Calculated properties

Formula	Symmetry	Case	Method	Remark	Result	measured
GdVO4	I4_1/a, tetragonal	temperature: 300, mass of: V, mass: 92.9	Boltzmann equation in r2SCAN, with V's mass set to 92.9	without scattering by spins	κl,avg (300 K, BTE, r2SCAN, mass of one element modified) 6.61 W m-1 K-1; r2SCAN Boltzmann-transport lattice thermal conductivity κl along the best-conducting direction at room temperature after mass substitution on one element 7.08 W m-1 K-1; minimum over directions of the lattice thermal conductivity κl at room temperature from r2SCAN Boltzmann transport with mass substitution on one element 5.66 W m-1 K-1; lattice thermal conductivity anisotropy κ_max/κ_min at room temperature with one element's mass changed (BTE, r2SCAN) 1.25; r2SCAN BTE isotope-pure κph at room temperature, averaged over directions, with one element assigned a different mass 6.64 W m-1 K-1; lattice thermal conductivity along the a axis at room temperature from the Boltzmann transport equation in r2SCAN with the atomic mass of one element changed 7.08 W m-1 K-1	-
CdZnSn2Sb4	I-4	-	r²SCAN	-	shear elastic modulus 23 GPa; Young's modulus 59 GPa	-
V2C	P-3m1, trigonal	(01-12) slab	r²SCAN	-	vacuum work function 4.0 eV	-
ZrMnIr	Imma, orthorhombic	(001) slab	r²SCAN	-	surface energy 2.3 J m⁻²	-
rhombohedral perovskite BiAlO3	-	-	HSE06	-	calculated Eg^dir 4.08 eV	-
WAs2	C2/m	-	r²SCAN	-	shear elastic modulus 95 GPa; Young's modulus 238 GPa	-
PbBi6O12	R-3	-	r2SCAN+rVV10	-	ΔEf -1.2 eV atom⁻¹	-
Nb4InC2	Cmcm, orthorhombic	-	PBEsol with the coupling to phonons	-	electronic specific heat coefficient γ 13.09 mJ/(mol K²)	-
3R-CaGe2	-	(20-25) slab	r2SCAN+rVV10	-	surface energy 1.0 J m⁻²	-
Li2MgF4	Pbam, orthorhombic	-	r2SCAN+rVV10	-	r2SCAN-BTE κl ∥ a at room temperature 2.16 W m-1 K-1; κL along b at room temperature (r2SCAN, phonon BTE) 2.85 W m-1 K-1; r2SCAN BTE lattice thermal conductivity along c at room temperature 4.03 W m-1 K-1; phonon MFP at 50% of cumulative κL at room temperature from the Boltzmann transport equation with r2SCAN 1.6 nm; average lattice thermal conductivity κL at room temperature without isotope scattering (Boltzmann transport equation, r2SCAN) 3.03 W m-1 K-1; relative weight of four-phonon processes in the scattering of heat-conducting phonons at room temperature (r2SCAN Boltzmann transport) 29.1 %	-
V3Co20B6	Fm-3m	-	r²SCAN	-	net magnetic moment μ 0.7 μB per atom	-
C	Immm, orthorhombic	-	Boltzmann equation in r2SCAN+rVV10	-	fractional contribution of intermode tunnelling to κph at room temperature from the phonon Boltzmann equation in r2SCAN 0.20 %; mean phonon Γ/ω at room temperature (r2SCAN BTE) 0.13 %; average κL at room temperature (BTE, r2SCAN) 87.51 W m-1 K-1	C (Fd-3m): thermal conductivity 2200 W/(m K) (300 K)
AlTaO4	Pbcn	-	r2SCAN+rVV10	-	bulk modulus B 266 GPa	-
CsAg5S3	Pmma, orthorhombic	-	HSE06	-	calculated Eg^dir 0.91 eV	-
CaScPd2	P4/mmm, tetragonal	-	r²SCAN	-	crystallographic density Dx 6.27 g cm⁻³; formation energy with respect to competing phases -5 meV per atom; cohesive energy of the solid 4.39 eV atom⁻¹; Fermi-level density of states 0.53 per eV per atom	-
YZr4Ru5	P4/mmm, tetragonal	-	r²SCAN	-	bulk modulus B 171 GPa	-
Y5Ge4	Cmce, orthorhombic	-	phonons alone in r2SCAN, at 300 K	-	mean free path of conduction electrons at room temperature with the r2SCAN meta-GGA 4.3 nm	-
YNi2Al3	P6/mmm	-	r²SCAN	-	crystallographic density Dx 5.07 g cm⁻³; formation energy with respect to competing phases -7 meV per atom; cohesive energy of the solid 4.72 eV atom⁻¹; Fermi-level density of states 0.36 per eV per atom	-
beta-HfMo2O8	C2/c	-	HSE06	-	calculated Eg^dir 4.46 eV	-
V5Ga2C3	R-3m, rhombohedral	(0001) slab	r²SCAN	-	surface energy 2.4 J m⁻²	-
mullite-type Bi2Ga4O9	-	-	G0W0 with the Bethe-Salpeter equation (from r2SCAN)	-	calculated Eg^opt (G0W0+BSE) 4.42 eV; lowest G₀W₀-BSE excitation energy at Q = 0 4.43 eV; calculated electron–hole binding energy counted in the optical gap E_opt 0.40 eV	band gap 2.75 eV (powder)
rock-salt SrTe	Fm-3m, cubic	-	HSE06	-	calculated energy gap 2.5 eV	smallest direct gap 3.6 eV (optical spectroscopy)
Rb2CuTaTe4	Fddd, orthorhombic	-	r2SCAN+rVV10	-	ΔEf -0.7 eV atom⁻¹	-
Cu2MoSe4	I-42m, tetragonal	-	GLLB-SC	-	calculated offset of the lowest direct bandgap above the fundamental bandgap with the GLLB-SC functional 0.28 eV	-
Fe2TiO5	Cmcm, orthorhombic	-	PBEsol+DMFT at 600 K with no U on the anions	-	threshold energy hν for an absorption coefficient of 5 per μm (insulator, DMFT) 2.3 eV; DMFT absorption coefficient at 633 nm 1.1 per μm; reflectivity at 633 nm (DMFT) 16 %; paramagnetic-phase gap from DMFT optics 1.9 eV; solar absorptance αs of a 200 nm thick film (DMFT) 26.7 %	band gap 2.3 eV (pseudobrookite, single crystal, approximate value)
Sc4Zr3O12	R3, rhombohedral	(3-1-21) slab	r²SCAN	-	surface energy 1.1 J m⁻²	-
Ba6BiP3	P2_1/m, monoclinic	-	r2SCAN+rVV10	-	net magnetic moment μ 0.0 μB per atom	-
La3SmCr4O12	Pm	-	r2SCAN+U	4f moments left out	largest site-resolved magnetic moment 2.37 μ_B; magnetization 0.00 T; FM stabilisation energy against the most favourable competing order -55 meV per magnetic atom	-
Sr2Ni5Zn5	Pmmm	-	phonons alone in r2SCAN, at 300 K	-	electron MFP at room temperature (r²SCAN, incl. SOC correction if any) 8.7 nm; phonon-limited electrical resistivity at room temperature 16.49 μΩ·cm	-
L12 ZrIr3	-	-	r2SCAN, with independent particles	-	imaginary part of the film's refractive index at 193 nm 2.53; Re(ñ) of the film at 193 nm 1.22; thickness needed to block 193 nm light to OD 3 44 nm	-
Cs6RbP	C2/c, monoclinic	-	r²SCAN	the magnetic order is undecided	largest site-resolved magnetic moment 0.04 μ_B; magnetization 0.01 T; magnitude of the spin polarization at the Fermi level 15 %	-
Na3BaGe3	C2/m, monoclinic	-	r²SCAN	-	shear elastic modulus 15 GPa; Young's modulus 38 GPa	-